Computed values

With r²SCAN, we obtain for NiLa$_{2}$Ba$_{4}$O$_{8}$ (I4/mmm, No. 139) a net magnetization of 0.00 Bohr magnetons per atom. With r²SCAN, we obtain for Ir$_{4}$Pa$_{2}$SrBa (P2$_{1}$/m, No. 11) a formation enthalpy of -0.66 eV/atom. With r²SCAN, we obtain for monoclinic zinc tungsten oxide an atomic volume of 10.9 Å3/atom. Experiment gives it a volume of 11.07 Å³/atom (293 K, diffraction). Calculations on the CeSbH (10$\bar{1}$0) surface (P6$_{3}$/mmc, No. 194) with r2SCAN+rVV10 yield a surface energy of 0.92 J/m2. With r²SCAN, we obtain for Ga$_{5}$Ni$_{4}$Co (R$\bar{3}$m, No. 166) a mass density of 8.95 g/cm³, an energy relative to competing phases of 51 meV atom⁻¹, a cohesive energy per atom of 4.08 eV/atom and a total density of states (TDOS) at E$_{F}$ of 0.36 per eV per atom. Calculations on sodium hexafluorobismuthate (R$\bar{3}$, No. 148) with r2SCAN+rVV10 (remark: or more) yield a vertical energy gap from the conduction band edge to the next band up of 5.00 eV, a largest principal effective mass of holes of 50 m₀ and a minimum energy separation to the next conduction band for states near the CBM of 5.00 eV. With r2SCAN+rVV10, we obtain for ZnBe$_{3}$Po$_{2}$Te$_{2}$ (Pm, No. 6) a mass density of 6.35 g/cm³, an energy relative to competing phases of 26 meV atom⁻¹ and a cohesive energy per atom of 3.21 eV/atom. With the study of doping limits (r2SCAN, against HSE06's band edges), we obtain for KZnScTe3 (Cmcm) a p-type doping limit relative to the valence band maximum of -0.46 eV and an n-type doping limit below the conduction band minimum of 0.30 eV. Calculations on LaPtGe (Pmmn) with r²SCAN yield an atomic volume of 21.8 Å3/atom. With r2SCAN+rVV10, we obtain for Li$_{5}$TeI$_{3}$ (P$\bar{3}$m1, No. 164) a net magnetization of 0.00 Bohr magnetons per atom. Calculations on Hf$_{2}$CsN$_{3}$ (P$\bar{3}$m1, No. 164) with r2SCAN+rVV10 yield a net magnetization of 0.00 Bohr magnetons per atom. Calculations on the (111) surface of Nb3Sb4Te3 (Im-3m) with r²SCAN yield a surface energy of 0.79 J/m2. Calculations on the CdBaI$_{4}$ (1 0 0) surface (C2/c, No. 15) with HSE06, with the vacuum from r2SCAN+rVV10 yield a HSE06-calculated ionization energy (IE) of 6.69 eV and a HSE06 electron affinity of the most stable surface of 2.99 eV. Calculations on MgBi$_{2}$S$_{4}$ (Cm, No. 8) with r2SCAN+rVV10 yield a mass density of 5.39 g/cm³, an energy relative to competing phases of 67 meV atom⁻¹ and a cohesive energy per atom of 3.47 eV/atom. With r²SCAN, we obtain for potassium nitrite (P2$_{1}$/c, No. 14) a net magnetization of 0.00 Bohr magnetons per atom. Calculations on SnZrSb (Pnma, No. 62) with PBEsol yield a net magnetization of 0.00 Bohr magnetons per atom.